Computed values

[DFT-HSE06] Ge4S4Te3Se, sheet: calculated bandgap energy = 0.0 eV
[PBEsol+D3(BJ)] In3As2Sb (Imm2), -3% uniaxial strain along [100]: calculated bandgap energy = 0.0 eV
[DFT-HSE06] YSc2In2N5 (yttrium scandium indium nitride) (Imm2, no. 44), (001) plane strained biaxially by +2%: calculated bandgap energy = 2.1 eV
[DFT-HSE06] Ge2PBr, sheet, +1.2% biaxial strain in its plane: calculated bandgap energy = 1.6 eV
[DFT-HSE06] half-Heusler ScNiSb (F-43m, no. 216): calculated bandgap energy = 0.4 eV; vs measured: band gap 0.38 eV (Arrhenius fit of resistivity)
[HSE06@PBE] InGaSSe (P-6m2), -2% uniaxial strain along [0001]: calculated bandgap energy = 1.2 eV
[DFT-HSE06] BaSrTi2O6 (Pmm2): calculated bandgap energy = 3.3 eV; vs measured: Ba0.5Sr0.5TiO3 (alloy, Pm-3m): optical gap 3.96 eV (film)
[DFT-PBE] antimony(III) telluride, sheet: calculated bandgap energy = 0.7 eV
[revPBE] Sc2AgTiN4 (scandium silver titanium nitride) (P-6m2, no. 187): calculated bandgap energy = 0.0 eV
[GW (G0W0@PBE)] calcium cyanamide (R-3m, no. 166), (0001) plane strained biaxially by +1%: calculated bandgap energy = 5.4 eV
[DFT-PBEsol] BaCaHf2O6 (barium calcium hafnium oxide) (Pm, no. 6), under uniaxial strain of +2.25% in the [010] direction: calculated bandgap energy = 3.4 eV
[PW91] Ti3P2S3 (P-62m, no. 189): calculated bandgap energy = 0.0 eV
[WC] ScGaN2 (scandium gallium nitride) (R-3m, no. 166), (0001) plane strained biaxially by -1%: calculated bandgap energy = 1.4 eV
[HSE06@PBE] GaAlAs2 (gallium aluminum arsenide) (P3m1, no. 156): calculated bandgap energy = 1.3 eV
[DFT (LDA)] hafnium titanate (Pc, no. 7): calculated bandgap energy = 2.8 eV; vs measured: HfTiO4 (orthorhombic, Pbcn): optical gap 3.42 eV (film, as deposited, indirect allowed transition, XPS Hf:Ti 0.48:0.52, optical absorption)
[r²SCAN+D3(BJ)] wurtzite indium(III) arsenide: calculated bandgap energy = 0.2 eV; vs measured: InAs (wurtzite, P63mc): band gap 0.48 eV (nanostructure, 10 K, polarized photocurrent spectroscopy)
[GW (G0W0@PBE)] boron antimonide (P63mc, no. 186): calculated bandgap energy = 1.2 eV
[DFT-PBE] Ag6GeMoS8 (Pm, no. 6): calculated bandgap energy = 0.5 eV
[PBE+D3] GaBP2 (P3m1, no. 156), (0001) in-plane biaxial strain of +1%, no out-of-plane cell relaxation: calculated bandgap energy = 0.4 eV
[DFT-PBE] NbWO5 (niobium tungsten oxide) (I4mm, no. 107), at 6 gigapascals: calculated bandgap energy = 0.0 eV
[DFT (LDA)] Hg5STe4 (R3m, no. 160), using the Cd5STe4 cell parameters: calculated bandgap energy = 0.0 eV
[MS2] MnFePt6 intermetallic (P4/mmm, no. 123): calculated bandgap energy = 0.0 eV
[HSE06@PBE] SnHf2SiO8 (Imm2, no. 44): calculated bandgap energy = 4.4 eV
[DFT-PBEsol] RuPbS4 (ruthenium lead sulfide) (Cmmm, no. 65), at 2.5 gigapascals: calculated bandgap energy = 0.0 eV